| crystal | symmetry | case | theory | remark | theoretical band-gap energy [eV] | measured |
|---|---|---|---|---|---|---|
| SnCr6Si | P-3, #147 | - | HSEsol | - | 0.00 | - |
| Hf2CSe | P63/mmc | +1.6% biaxial strain in the (0001) plane | HSE06 | - | 0.00 | - |
| C42H24N16Te2 | P-1, #2 | - | HSE06+D3(BJ) | doubtful: the cell isn't fully relaxed | 0.09 | - |
| AgCs2SbF6 | Fm-3m, #225 | at the lattice parameters of Cs2KSbF6 | PBE0 | - | 4.31 | - |
| VSc2AsO8 | Amm2, #38 | +1.5% equibiaxial strain in (001) | evGW0@r2SCAN | - | 6.31 | - |
| WTa4Se10 | R3m, #160 | - | rVV10 | - | 0.00 | - |
| BeCd6S3Te4 | R3m, #160 | under 8 GPa | HSE06 | - | 1.00 | - |
| CuMo2Nb3 | P4/mmm, #123 | - | PBEsol | - | 0.00 | - |
| Cs2AgSbCl6 double perovskite | Fm-3m | - | HSE06 | - | 2.11 | - |
| Ga4Pd2Sc3 | P-6, #174 | - | HSE06 | - | 0.00 | - |
| Te | R-3 | - | HSE06 | - | 1.46 | Te (P3121): band gap 0.33 eV (298 K) |
| C6H2F4O2 | P21/c, #14 | under 1.5 GPa | r2SCANh | - | 4.07 | - |
| Sn2Pb3Si3 | Amm2 | +0.75% biaxial strain in the (001) plane | TM | - | 0.00 | - |
| Y6WO12 | R-3 | at 4 GPa | PBEsol | - | 2.98 | - |
| rhombohedral CuLaO3 | - | - | LAK | - | 0.00 | - |
| Zr5SSe9 | P3m1, #156 | - | optB88-vdW | - | 0.33 | - |
| TeAsI | P21/m | - | GW (G₀W₀@r2SCAN) | - | 1.43 | - |
| YSc2InN4 | Cm | - | LDA | - | 0.90 | - |
| PbSrCu2Lu2S6 | Amm2, #38 | -1.5% axial strain in the [100] direction | PBEsol | - | 1.44 | - |
| ZrSc8N6 | R-3, #148 | under 1.5 GPa | PBEsol | - | 0.00 | - |
| orthorhombic cadmium titanate | Pnma, #62 | uniaxial [001] strain of +1.6%, laterally clamped | HSE06 | - | 3.65 | unstrained CdTiO3 (Pnma): band gap 2.8 eV (powder, diffuse reflectance) |
| RbCdBiBr6 | P312 | on the lattice of CsCdBiBr6 | HSE06 | - | 4.39 | - |
| Mo2PbSrO8 | I-4, #82 | uniaxial [001] strain of +1.6%, laterally clamped | PBEsol | - | 2.99 | - |
| Ti3SrBa2O9 | Cm, #8 | - | HSE06 | - | 3.54 | - |